First-principles data

## SnO [#36], under 0.5 GPa
HSE06@PBE results
computed bandgap energy: 1.89 eV
experimental value: SnO (P4/nmm) at ambient pressure: band gap 0.7 eV (indirect, approximate)

## 2H-WSe₂ [#194]
DFT (LDA) results
remark: without LO-TO splitting
ω_max(Γ): 310 cm⁻¹
experimental value: highest zone-centre phonon 310 cm⁻¹ (resonant Raman scattering)

## HfZrSr₂O₆ [#127]
DFT (PBEsol) results
V/N: 13.6 Å³/atom

## ZnSc2O4 [Fd-3m], +2% biaxial strain in the (001) plane, other dimensions held
rigid-ion Morse (force field) results
energy relative to the unstrained structure: 10.40 meV per atom
mean biaxial stress (tension positive): 6.683 GPa

## TaAlO₄ [#65]
DFT (PBEsol) results
computed direct band gap: 1.873 eV

## Ru₂NbTa [#99], ε_biax = +3% in the (110) plane
DFT (r2SCAN) results
V/N: 16.3 Å³/atom

## CrVTaC [#164]
DFT (LDA) results
unit-cell edge length a: 2.934 Å
c: 12.57 Å
volumetric mass density: 10.49 g cm⁻³
⟨d_NN⟩: 2.188 Å

## NiCrSe₂ [#164], uniaxial [11̄00] strain of +1.6%, laterally clamped
DFT (PBEsol) results
electronic density of states near the Fermi level (within about 0.2 eV): 0.650 states/eV per atom
spin polarization near E_F: 53.09 %
largest local magnetic moment (spin contribution): 2.636 μ_B
energy relative to the unstrained structure: 1.896 meV per atom
σ_uniaxial (tensile > 0): 2.315 GPa

## Ge₂BiSbTe₅ [#160], under 3 GPa
rev-vdW-DF2 results
V/N: 29.0 Å³/atom

## Al6As2PSb3 [P31m]
SevenNet-l3i5 (machine-learned potential) results
V/N: 26.3 Å³/atom

## Al₂InP₃ [#146]
HSE06@PBE results
computed direct band gap: 2.544 eV

## PtPdSe4 [P21/c], +1.6% uniaxial strain along [001]
DFT (PBEsol) results
unit-cell edge length a: 7.456 Å
lattice parameter b: 5.765 Å
c: 5.958 Å
volumetric mass density: 8.006 g cm⁻³
⟨d_NN⟩: 2.430 Å
shortest Se–neighbor distance in the first coordination shell: 2.401 Å